Calculated properties

compound; symmetry; system; theory; remark; result; experiment
monoclinic copper manganese fluoride CuMnF4; C2/m; -; r2SCAN meta-GGA; -; computed Eg (direct) 0.41 eV; -
tetragonal strontium lanthanum selenide SrLa2Se4; I-42d; -; HSE06 hybrid DFT; -; computed Eg (direct) 2.67 eV; -
CsMnFeS3; C2221; -; HSE06 hybrid DFT; -; "computed Eg (direct) 2.11 eV; calculated density 3.25 g/cm^3"; -
S2Br2; Aea2; -; HSE06 hybrid DFT; -; computed Eg (direct) 3.14 eV; -
cubic cesium barium plutonium oxide Cs2BaPuO6; Fm-3m; -; HSE06 hybrid DFT; -; computed Eg (direct) 2.41 eV; -
rhombohedral LiBF4 (lithium borofluoride); R-3; -; r²SCAN+rVV10; -; computed Eg (direct) 9.05 eV; -
trigonal SrI2 (strontium diiodide); P-3m1; -; HSE06 hybrid DFT; -; computed Eg (direct) 4.95 eV; -
orthorhombic Sr2SiS4; Ama2; -; DFT (PBE); -; computed Eg (direct) 3.34 eV; Sr2SiS4 (P21/m): optical gap = 4.35 eV (roughly, the onset of absorption, at an unstated temperature, by diffuse reflectance, on a powder)
orthorhombic sodium lithium niobium oxide NaLi2NbO4; Pnma; -; HSE06 hybrid DFT; -; "computed Eg (direct) 6.40 eV; calculated density 3.18 g/cm^3; formation energy ΔEcp relative to the most competing phases 17 meV/atom"; -
tavorite-type iron(III) sulfate fluoride; C2/c; -; r²SCAN+U; -; computed Eg (direct) 2.65 eV; -
monoclinic LuTaO4 (lutetium orthotantalate); P21; -; r²SCANh; -; "computed Eg (direct) 5.13 eV; calculated density 10.43 g/cm^3; formation energy ΔEcp relative to the most competing phases 60 meV/atom"; LuTaO4 (phase not stated): density = 9.75 g/cm³
RbFeS2; Immm; -; r2SCAN meta-GGA; -; computed Eg (direct) 1.49 eV; -
tetragonal sodium copper beryllium arsenide NaCuBe2As2; P4/nmm; -; HSEsol; -; "computed Eg (direct) 1.72 eV; calculated density 4.58 g/cm^3; formation energy ΔEcp relative to the most competing phases 22 meV/atom"; -
cubic LaK2IO6; Fm-3m; -; DFT (PBE); -; computed Eg (direct) 2.18 eV; -
tetragonal calcium cobalt nitride CaCoN; P42/mmc; -; r2SCAN meta-GGA; -; computed Eg (direct) 0.19 eV; -
trigonal GaSrSiH; P-3m1; -; HSE06 hybrid DFT; -; computed Eg (direct) 0.97 eV; -
tetragonal cesium silver selenide CsAgSe; P4/nmm; -; HSEsol; -; "computed Eg (direct) 1.62 eV; calculated density 6.01 g/cm^3; formation energy ΔEcp relative to the most competing phases 18 meV/atom"; -
monoclinic Bi3O4HF2; Cm; NM calculation; r2SCAN meta-GGA; -; computed Eg (direct) 3.69 eV; -
cubic Cu3PS4 (copper(I) tetrathiophosphate); P-43m; -; HSEsol; -; "computed Eg (direct) 1.49 eV; calculated density 4.29 g/cm^3; formation energy ΔEcp relative to the most competing phases 46 meV/atom"; -
zinc-blende InSb; F-43m; -; HSE06 hybrid DFT; -; computed Eg (direct) 0.37 eV; band gap = 0.23 eV (zinc blende, literature experimental data extrapolated to 0 K)
monoclinic CsNO2 (caesium nitrite); Cm; -; r²SCAN+rVV10; -; computed Eg (direct) 3.12 eV; -
monoclinic Fe2OF4; P2/m; -; r²SCAN+U; -; computed Eg (direct) 3.01 eV; -
Ga5Al7O18; P1; -; r2SCAN meta-GGA; -; computed Eg (direct) 5.36 eV; -
orthorhombic CsSrCl3 (cesium strontium chloride); Pnma; -; HSE06 hybrid DFT; -; computed Eg (direct) 6.82 eV; -
trigonal silver yttrium telluride AgYTe2; P3m1; -; HSE06 hybrid DFT; -; computed Eg (direct) 2.44 eV; -
orthorhombic LiOsO3 (lithium osmate); Pnma; -; r2SCAN meta-GGA; -; computed Eg (direct) 0.55 eV; -
monoclinic Nd2O4; C2/m; -; HSE06 hybrid DFT; 4f levels left out; computed Eg (direct) 5.48 eV; -
trigonal lithium thallium iridium fluoride LiTl2IrF6; P-3m1; -; HSE06 hybrid DFT; -; computed Eg (direct) 3.94 eV; -
rhombohedral SCl7B; R3m; -; HSE06 hybrid DFT; -; computed Eg (direct) 3.38 eV; -
monoclinic sodium iron sulfide Na8Fe3S8; C2; -; r2SCAN meta-GGA; -; computed Eg (direct) 1.28 eV; -
orthorhombic barium strontium thorium oxide BaSrThO4; Cmc21; -; HSE06 hybrid DFT; -; computed Eg (direct) 4.31 eV; -
rhombohedral TlInS2 (thallium indium sulfide); R-3m; -; HSE06 hybrid DFT; -; computed Eg (direct) 1.86 eV; TlInS2 (monoclinic layered, C2/c): smallest direct gap = 2.28 eV (300 K, optical measurements)